Computed values

Formula, Space group, System, Theory, Remark, Result, experimental value
Nb2O5, "Cmmm, No. 65", +1% uniaxial deformation along [001], r2SCAN, doubtful, electron effective mass 0.42 m_0, "Nb2O5 (α): electron mass 4 m_e (oxygen-deficient, n-type, Seebeck effect)"
CSi9, Cm, -3.6% uniaxial strain along [001], r2SCAN, -, distance from Si to its farthest first-shell neighbor 2.366 angstrom; average lateral strain 0.693 %, -
ZrSi, "Cmmm, No. 65", constrained to the TiSi lattice, PBEsol, -, electronic DOS in a window of about ±0.2 eV centered on the Fermi energy 0.325 states/eV per atom; Hill shear modulus 107.7 GPa; Young's modulus (Voigt–Reuss–Hill average) 285.6 GPa, -
β-PdZn, "P4/mmm, No. 123", +1% uniaxial deformation along [100], MACE-MPA-0 (machine-learned potential), -, "E_strain 0.315 meV/atom; σ (uniaxial, tension positive) 0.637 GPa", -
V3Mn, "Cmmm, No. 65", +1.2% uniaxial deformation along [001], PBE, -, distance from Mn to its farthest first-shell neighbor 2.916 angstrom; average lateral strain -0.409 %, -
Cu5NiO8, R-3m, -, PBE, doubtful, E_f -0.54 eV atom⁻¹, -
B2 AgMg, -, -, vdW-DF-C09, -, Poisson's ratio (Hill) 0.289; longitudinal sound velocity v_l (polycrystalline) 4.526 km s⁻¹; S-wave velocity of the polycrystalline material 2.464 km s⁻¹; θ_D from the mean sound velocity 313.4 K, -
Zr2Ti3N5, "C2/m, No. 12", +3% uniaxial deformation along [001], r2SCAN, -, distance from Ti to its farthest first-shell neighbor 2.253 angstrom; average lateral strain -0.754 %, -
B2 MgRh, -, -, revTPSS, -, atomic volume 14.7 Å³ per atom, volume 14.88 Å³/atom (diffraction)
Ba2In2O5, "Pmm2, No. 25", -, r2SCAN, doubtful: it includes the strain energy of another functional's geometry, E_f -2.29 eV atom⁻¹, -
HfTiSi2, P21/m, "+3% biaxial strain in the (100) plane, other dimensions held", PBE, -, "electronic DOS in a window of about ±0.2 eV centered on the Fermi energy 0.306 states/eV per atom; E_strain 28.38 meV/atom; average in-plane normal stress (+ tensile, − compressive) 9.064 GPa", -
L12 AuCu3, "Pm-3m, No. 221", -, PW91, -, bulk elastic modulus 155 GPa, bulk modulus 152 GPa